GGA-PBE run on cubic BaSrTi₂O₆ [Fm3̄m, no. 225], -2.4% isotropic strain within the (001) plane finished: average electron effective mass = 0.56 m_e
MACE-MPA-0 (machine-learned potential) run on CoZnTe2 [R3m], -3% uniaxial strain along [1-100] finished: E_strain = 3.221 meV atom⁻¹, σ (uniaxial, tension positive) = -1.275 GPa
GGA-PBEsol run on GeTiCSn [P3m1], on the lattice of GeSiCSn (remark: doubtful) finished: D(E) averaged from about 0.2 eV below to about 0.2 eV above E_F = 0.359 states/eV per atom
PET-OMAD-S (machine-learned potential) run on monoclinic SiGe₇ [Cm, no. 8], P = 1 GPa finished: average volume per atom = 22 Å^3/atom
MACE-MPA-0 (machine-learned potential) run on tetragonal ZrHfO₄ [P4̄m2, no. 115] finished: average volume per atom = 12 Å^3/atom
GGA-PBE run on orthorhombic PdPtSi₂ [Pmc2₁, no. 26] finished: D_calc = 9.758 g/cc, avg. NN distance r_NN = 2.446 Å, lattice constant a = 3.557 Å, cell length b = 6.080 Å, c-axis length = 5.628 Å, average distance from the Pt site to its 10 nearest neighbors = 2.689 Å
PET-OMat-S (machine-learned potential) run on Ga6PAs2Sb3 [Pm], -0.5% uniaxial strain along [010] finished: E_strain = 0.182 meV atom⁻¹, σ (uniaxial, tension positive) = -0.433 GPa
MACE-MPA-0 (machine-learned potential) run on tetragonal Cs₂RbF₃ [I4/mmm, no. 139], +1.2% isotropic strain within the (110) plane finished: E_strain = 1.058 meV atom⁻¹, mean in-plane normal stress in the tension-positive convention = 0.513 GPa
PW91 run on Sc2GaAl3N6 [P3m1] (remark: doubtful: it includes the strain energy of another functional's geometry) finished: E_f = -1.2 eV/atom
GGA-PBEsol run on delafossite CuInO2 [R-3m] (remark: without LO-TO splitting) finished: highest-frequency Γ mode without LO–TO splitting = 655 cm⁻¹; vs lab value: highest zone-centre phonon 678 cm⁻¹ (3-layer polytype, powder, Raman)
GGA-PBE run on L12 PdFe₃ finished: D_calc = 8.792 g/cc, avg. NN distance r_NN = 2.635 Å, lattice constant a = 3.726 Å, average distance from the Fe site to its 12 nearest neighbors = 2.635 Å; vs lab value: a = 3.818 Å (diffraction)
GGA-PBE run on tetragonal Ta₅Ge₃ [I4/mcm, no. 140], under biaxial strain of +1% in the (001) plane, other dimensions fixed finished: D(E) averaged from about 0.4 eV below to about 0.4 eV above E_F = 0.397 states/eV per atom, E_strain = 4.722 meV atom⁻¹, mean in-plane normal stress in the tension-positive convention = 4.525 GPa